When Mg4CoNi2C5 (P-1) is calculated with r2SCAN+rVV10, the mean atomic volume is 13 Å³/atom.
We ran Boltzmann equation in the hybrid HSE06 on chalcopyrite ZnSnP2 (I-42d) and found that its fractional contribution of the wave-like channel to κ_ph at T = 300 K (BTE, HSE06 force constants) is 0.53 %, its maximum-to-minimum directional phonon thermal conductivity ratio at 300 K from HSE06 is 1.05, its HSE06 lattice thermal conductivity along the least conductive direction at 300 K is 37.24 W m⁻¹ K⁻¹, its mean relative phonon linewidth at 300 K (HSE06) is 0.4 % and its mean phonon thermal conductivity at 300 K from Boltzmann transport with the HSE06 hybrid functional is 37.83 W m⁻¹ K⁻¹. In the lab, it shows a thermal conductivity of 4.2 W/(m K) (polycrystal, 300 K, flash thermal diffusivity).
We ran r2SCAN+rVV10 on Mg2CdS3 (Cmc2_1) (remark: without LO-TO splitting) and found that its ω_max(Γ) is 355 cm⁻¹.
We ran r2SCAN meta-GGA on Al2Ge2O7 (C2/c) and found that its electronic contribution to the dielectric constant from r2SCAN is 2.97.
We ran HSE06+D3 on MgBeSn2P4 (I-4) and found that its magnetic moment is 0.0 Bohr magnetons per atom.
We ran r2SCAN+rVV10 on Nb3Mo2 (I4/mmm) and found that its density is 9.30 g/cm³, its E_compound − E_competing phases is -1 meV/atom, its E_coh is 6.58 eV atom⁻¹ and its density of states at the Fermi level is 0.62 per eV per atom.
We ran Boltzmann transport with scattering in proportion to the density of states (r2SCAN's bands fitted to HSE06's, with spin-orbit coupling) on Cu2CdGeTe2Se2 (Fmm2) (temperature: 600, bands: hse06) and found that its thermoelectric power of the undoped compound at 600 K, with relaxation time inversely proportional to the density of states is -367 uV/K.
We ran r2SCAN meta-GGA on the (21-31) surface of Y3CoO6 (R-3) (no spin) (remark: may be polar) and found that its surface formation energy is 1.4 J m-2.